Simulation summary

ZrPt2Cu [I4/mmm] by GGA-PBEsol -> volume 15 Å³/atom
Ca2La2Ru [P4/mmm] by PET-OMat-S (machine-learned potential) -> elastic constant C44 13.53 GPa, Poisson's ratio (Hill average) 0.315, longitudinal speed of sound in a polycrystal 3.601 km/s, transverse speed of sound in a polycrystal 1.871 km/s, elastic Debye temperature 189.3 K
orthorhombic ordered AlP<sub>0.5</sub>As<sub>0.25</sub>Sb<sub>0.25</sub> [Amm2], -0.75% (001) biaxial strain by r2SCAN+D3(BJ) -> calculated band gap 0.7 eV
monoclinic dilead trioxide [P2<sub>1</sub>/c], +1% [100] uniaxial strain by GGA-PBEsol -> lowest optical phonon at the zone centre (negative if imaginary) 40.12 cm⁻¹
cubic ordered BaTe<sub>0.75</sub>Se<sub>0.25</sub> [Pm-3m], in the Ba<sub>4</sub>PoTe<sub>3</sub> lattice by GGA-PBEsol -> lowest optical phonon at the zone centre (negative if imaginary) 40.31 cm⁻¹, mean electronic relative permittivity 5.871, long-wavelength refractive index (mean over directions) 2.423, birefringence (extraordinary less ordinary index) 0.000
rhombohedral HfSi<sub>3</sub>CGe<sub>3</sub> [R3m] by GGA-PBEsol (remark: without LO-TO splitting) -> highest zone-center phonon frequency 682 cm-1
LiVF6 [C2/m], +1.2% uniaxial strain along [001] by r²SCAN -> lowest optical phonon at the zone centre (negative if imaginary) -31.64 cm⁻¹, mean electronic relative permittivity 2.408, long-wavelength refractive index (mean over directions) 1.552
orthorhombic calcium metastannate by PET-OMat-S+D3(BJ) (machine-learned potential) -> volume 13 Å³/atom; vs observed: volume = 12.42 Å³/atom (diffraction)
GaPO4 [I-4] by HSE -> calculated band gap 6.9 eV; vs observed: GaPO4 (P3121): band gap = 7.1 eV
trigonal ordered Sn<sub>0.75</sub>Ge<sub>0.25</sub>S<sub>1.5</sub>Se<sub>0.5</sub> [P3m1] by mBEEF (remark: doubtful: it includes the strain energy of another functional's geometry) -> formation energy -0.3 eV/atom
Mg6NiPtPd4 [I4/mmm] by GGA-PBEsol -> density of states within about 0.4 eV of the Fermi level 0.301 states/eV per atom, shear modulus (Hill average) 47.66 GPa, Young's modulus (Hill average) 124.9 GPa, highest zone-centre vibration of the computed cell 328.9 cm⁻¹, energy of mixing from Mg3PtPd2 and Mg3NiPd2 in the P4/mmm structure -6.893 meV/atom, Poisson's ratio (Hill average) 0.310
KAgTiF6 [P312] by DD-RSH-CAM -> calculated band gap 9.0 eV
orthorhombic Zn<sub>5</sub>MgTe<sub>6</sub> [Pmm2] by HSE -> calculated band gap 2.3 eV
tetragonal Ba<sub>2</sub>As [I4/mmm] by HSE03 -> lowest optical phonon at the zone centre (negative if imaginary) -37.54 cm⁻¹
tetragonal Zn<sub>4</sub>Cu<sub>3</sub>Au [P4/mmm] by PET-OMat-S (machine-learned potential) -> elastic constant C44 63.22 GPa, Poisson's ratio (Hill average) 0.387, longitudinal speed of sound in a polycrystal 3.892 km/s, transverse speed of sound in a polycrystal 1.674 km/s, elastic Debye temperature 234.7 K
tetragonal SnCaS<sub>2</sub> [P4/mmm] by WC (remark: without LO-TO splitting) -> highest zone-center phonon frequency 232 cm-1
cubic SnTaBa<sub>2</sub>O<sub>6</sub> [Fm-3m] by HSE -> calculated band gap 0.0 eV
tetragonal Al<sub>5</sub>RuTaTi [P4/mmm] by optB88-vdW -> density of states within about 0.2 eV of the Fermi level 0.666 states/eV per atom
tetragonal SnAl<sub>2</sub>S [I-42d] by r²SCAN -> formation energy -0.4 eV/atom
monoclinic ZnHgCdSe<sub>3</sub> [Cc] by MACE-MPA-0 (machine-learned potential) -> volume 28 Å³/atom
tetragonal ordered LiGa<sub>0.5</sub>Al<sub>0.5</sub>Se<sub>2</sub> [I-42m] by GGA-PBEsol -> static dielectric constant 8
Al5PSb4 [R3m] by r²SCAN -> lowest optical phonon at the zone centre (negative if imaginary) 41.21 cm⁻¹, mean lattice thermal conductivity at 300 K 25.34 W/(m K), lattice thermal conductivity across the c axis at 300 K 28.41 W/(m K), mean lattice thermal conductivity at 300 K with a single isotope of each element 25.92 W/(m K)
monoclinic TaLa<sub>2</sub>NaS<sub>3</sub>O<sub>3</sub> [Pc] by GGA-PBEsol -> mean electronic relative permittivity 6.037, long-wavelength refractive index (mean over directions) 2.457
Ga3BP4 [R3m] by GFN1-xTB (tight binding) -> shear modulus (Hill average) 40.12 GPa, Young's modulus (Hill average) 103.7 GPa, elastic constant C11 132.1 GPa, elastic constant C12 62.64 GPa, elastic constant C13 46.22 GPa, elastic constant C33 174.2 GPa
trigonal ordered In<sub>0.25</sub>Al<sub>0.75</sub>Sb<sub>0.25</sub>As<sub>0.75</sub> [P3m1] by LC-ωPBE -> calculated smallest direct gap 5.597 eV
rhombohedral ordered Cd<sub>0.4</sub>Zn<sub>0.6</sub>S<sub>0.4</sub>Se<sub>0.6</sub> [R3m], -1% (11-20) biaxial strain by HSE -> lowest optical phonon at the zone centre (negative if imaginary) 30.41 cm⁻¹
trigonal PbAuAs [P3m1] by HSE -> bulk modulus 61 GPa
trigonal PtSrSeO<sub>6</sub> [P312], in the SrPtWO<sub>6</sub> lattice by DFT-LDA -> calculated band gap 1.7 eV
trigonal PtRbO<sub>6</sub>I [P312] by GGA-PBEsol -> lowest optical phonon at the zone centre (negative if imaginary) 67.13 cm⁻¹, mean electronic relative permittivity 4.166, long-wavelength refractive index (mean over directions) 2.041, birefringence (extraordinary less ordinary index) -0.628
CsTlIn<sub>2</sub>I<sub>4</sub> [P2/m, no. 10], [010] axis strained by +1%, remaining dimensions unchanged by HSE -> calculated smallest direct gap 2.784 eV
Cd2Si2Bi3Sb [C2] by GGA-PBEsol -> calculated band gap 0.0 eV
Nb [Fd-3m] by DFT-LDA -> density of states within about 0.2 eV of the Fermi level 0.955 states/eV per atom, energy relative to the bcc structure 188.1 meV/atom